Simulation summary

TaVS5 in I4mm | PET-MAD-S 1.6 (machine-learned potential) | cell volume per atom: 31.6 Å3/atom
CdI2-type PtSe₂, +0.75% biaxial strain in the (0001) plane | PBE+D3(BJ) | cell volume per atom: 19.9 Å3/atom; vs experimental value: unstrained PtSe2 (P-3m1): volume 20.18 Å³/atom (diffraction)
ordered Hf₀.₇₅Ti₀.₂₅O₂ in P4/mmm | MACE-MPA-0 (machine-learned potential) | cell volume per atom: 10.5 Å3/atom
scandium indium aluminum oxide (Sc₂InAlO₆) in R3, R3 order with 100% unlike pairs | SevenNet-l3i5 (machine-learned potential) | cell volume per atom: 11.4 Å3/atom